First-principles data

TaNbSe5 in Pm by PBE => density of states within about 0.2 eV of the Fermi energy 0.615 states/eV per atom
Cr4GaAlC2 in P-6m2, No. 187, (0001) in-plane biaxial strain of -0.5% by PET-MAD-S 1.6 (machine-learned potential) => ΔE vs. the undeformed cell 0.770 meV per atom, ⟨σ∥⟩ (tension positive) -2.281 GPa
ReO3-type WO3 by PET-OMAD-S (machine-learned potential) => relative energy E_rel (reference: Im-3 structure) 0.31 meV per atom
Co2AgAl2 in R-3m, No. 166 by PBEsol => length of lattice vector a 2.729 Å, length of lattice vector c 30.92 Å, volumetric mass density 6.985 g cm⁻³, average nearest-neighbour interatomic distance 2.498 Å
lithium niobate-type TiFeO3 by PBEsol => density of states within about 0.2 eV of the Fermi energy 0.423 states/eV per atom, degree of spin polarisation around EF -99.91 %, maximum local spin moment 3.595 Bohr magnetons [experimental value: TiFeO3 (R-3): ordered moment 4 μB (for Fe, approximate, neutron diffraction)]
MgZn4O5 in R3m, No. 160 by MACE-MPA-0 (machine-learned potential) => bulk modulus 127 GPa
WMoS2Se2 in P3m1, No. 156, (0001) in-plane biaxial strain of -2% by PBE+D3(BJ) => volume per atom 17.9 Å^3/atom
In2BAlN4 in I-4, No. 82, +2% biaxial strain parallel to (001), zero out-of-plane strain by PBEsol (remark: doubtful) => direction-averaged hole mass mh (harmonic mean) 1.043 mₑ
GeS, sheet, on the lattice of GeSe by LDA => lowest optical phonon frequency at Γ (imaginary shown as negative) 77.50 cm-1
h-BN in P63/mmc, -2.4% biaxial strain in the (0001) plane by LDA (VWN) => average electron effective mass 0.51 mₑ
Ge3Si3N8 in R3, No. 146 by PBEsol => volume per atom 10.4 Å^3/atom
PtCu2Al3 in Fmm2, No. 42 by PBE (remark: doubtful: it includes the strain energy of another functional's geometry) => formation energy from the elements -0.30 eV/atom
GaAs by HSE06@PBE => theoretical direct band gap 0.865 eV [experimental value: band gap 1.42 eV (cubic, direct)]
HfZr3O8 in P-42m, No. 111 by PBE => average electron effective mass 0.81 mₑ
HfTi2SiO8 in P2/m, No. 10 by PBEsol => direction-averaged hole mass mh (harmonic mean) 1.805 mₑ
Co2Al13Cd in Amm2, No. 38, (001) in-plane biaxial strain of +1% by PBEsol => density of states within about 0.4 eV of the Fermi energy 0.451 states/eV per atom
BiFeO3 in R3c, at 5 GPa by HSE03 => theoretical E_gap 2.91 eV
orthorhombic perovskite LaYO3, relaxed from Pna2_1 by PBE => formation energy from the elements -3.51 eV/atom
Ti4NbN5 in C2/m, No. 12, (100) in-plane biaxial strain of +1.5% by PBE => density of states within about 0.2 eV of the Fermi energy 0.448 states/eV per atom, ΔE vs. the undeformed cell 6.705 meV per atom, ⟨σ∥⟩ (tension positive) 7.806 GPa
Mg3Cd2O5 in I4/mmm, No. 139, (100) in-plane biaxial strain of +2.4% by PET-OMAD-S (machine-learned potential) => volume per atom 11.5 Å^3/atom
BaIn2Al2 in Imm2, No. 44, (001) in-plane biaxial strain of +3.6% by PBEsol => length of lattice vector a 4.894 Å, cell length b 4.907 Å, length of lattice vector c 11.17 Å, volumetric mass density 5.211 g cm⁻³, average nearest-neighbour interatomic distance 2.932 Å, shortest bond length from Al to its first coordination sphere 2.706 Å
NbWS4 in P-6m2, No. 187 by PBE+D3(BJ) => volumetric mass density 6.229 g cm⁻³, average nearest-neighbour interatomic distance 2.435 Å, length of lattice vector a 3.225 Å, length of lattice vector c 11.99 Å, mean W-site bond distance (CN = 6) 2.421 Å
ScHfFe4 in F-43m, -3% biaxial strain in the (110) plane by PET-OMat-S (machine-learned potential) => volume per atom 13.4 Å^3/atom
In2GaAlSb4 in Pmm2 by PBE+D3 (remark: doubtful: it includes the strain energy of another functional's geometry) => formation energy from the elements -0.12 eV/atom
Hf4Nb in P-3m1, No. 164, at 0.5 GPa by LDA => volume per atom 20.2 Å^3/atom
Al7P2As5 in R3m, No. 160 by PET-OMat-S (machine-learned potential) (remark: without LO-TO splitting) => top zone-centre optical mode 439 cm-1
CoPt2Cu in P2/m, No. 10 by PBEsol => volume per atom 13.3 Å^3/atom
Pt3NiGeSi3 in Pm, No. 6, at 16 GPa by PBE => volume per atom 13.8 Å^3/atom
α-CsSb by r2SCAN => length of lattice vector a 7.457 Å, cell length b 7.726 Å, length of lattice vector c 13.45 Å, volumetric mass density 4.365 g cm⁻³, average nearest-neighbour interatomic distance 3.354 Å, min. NN distance for Cs 3.825 Å [experimental value: a = 7.345, b = 7.575, c = 13.273 Å (diffraction, on the paper's own axes), density 4.58 g/cm³ (X-ray)]
rutile TaO2 by MACE-MPA-0 (machine-learned potential) => formation energy from the elements -2.74 eV/atom
WSe2, nanosheet by HSE06@PBE => theoretical direct band gap 2.042 eV
TiNi3GeSi3 in Pm, No. 6 by PBE => density of states within about 0.2 eV of the Fermi energy 0.627 states/eV per atom